DFT results

rhombohedral sodium azide; AM05; hole effective mass (harmonic mean over directions): 2.380 mₑ
B2 MgAg; r²SCAN; DOS within ~0.2 eV of E_F: 0.269 states/eV per atom; mean Fermi speed: 13.25 10⁵ m/s; ħω_p (directional average): 8.603 eV; ⟨ρλ⟩ (orientational average): 9.324 10⁻¹⁶ Ω m²
orthorhombic AlCu (space group Pmma); r²SCAN (remark: doubtful); mean Fermi speed: 7.857 10⁵ m/s
hexagonal CdZnS2 (space group P63mc); PBEsol (remark: without LO-TO splitting); highest phonon wavenumber at q = 0 (without LO–TO splitting): 339 1/cm
tetragonal TiPt2Al (space group P4mm); PBEsol; enthalpy of formation: -0.84 eV/atom
CoCuAl3 (space group P3m1); PBEsol; elastic tensor component C33: 294.2 GPa; elastic tensor component C44: 86.80 GPa; ν_H: 0.226; longitudinal sound velocity v_l (polycrystalline): 7.191 km s⁻¹; polycrystalline transverse sound velocity: 4.277 km s⁻¹; θ_D from the mean sound velocity: 587.3 K
tetragonal Ag2CuIn (space group I-4m2), at the lattice parameters of Ag2CuAl; PBEsol; mean NN distance: 2.705 Å; average of the 12 shortest interatomic distances from the In site: 2.758 Å
rhombohedral Ta2NbN3 (space group R32), +3.6% (0001) biaxial strain; r2SCAN+rVV10; calculated E_g: 0.00 eV
rock-salt scandium nitride, ε_[001] = +2%, uniaxial; PBE; DOS within ~0.2 eV of E_F: 0.019 states/eV per atom; strain energy per atom: 4.352 meV per atom; uniaxial tensile stress (negative in compression): 6.214 GPa
rock-salt magnesium selenide (space group Fm-3m), +3% strain along the [110] axis, no transverse cell relaxation; PBE; electron effective mass m*: 0.29 mₑ
tetragonal InGa2P3 (space group I-4m2); PET-OMAD-S (machine-learned potential); mean atomic volume: 21.8 Å3/atom
rhombohedral silver bismuth telluride (space group R-3m); PBEsol; θ_D from the mean sound velocity: 171.5 K
rhombohedral BaHgO2 (space group R-3m); PBE; calculated minimum direct energy gap: 2.875 eV
stishovite (silica), ε_[110] = -3.6%, uniaxial; AM05; electron effective mass m*: 0.52 mₑ; vs experiment: SiO2 (amorphous): electron mass = 0.5 m_e (film, tunnelling effective mass, thermally grown thin oxide, Fowler-Nordheim tunnelling)
sphalerite zinc selenide; mBJ; electron effective mass m*: 0.19 mₑ; vs experiment: electron mass = 0.13 m_e
α-Zr (space group P63/mmc); r²SCAN; DOS within ~0.2 eV of E_F: 0.839 states/eV per atom; mean Fermi speed: 3.435 10⁵ m/s; ħω_p (directional average): 4.041 eV; unscreened plasma energy in the basal plane: 3.920 eV; intraband plasma frequency ω_p (E ∥ c): 4.274 eV; ⟨ρλ⟩ (orientational average): 14.61 10⁻¹⁶ Ω m²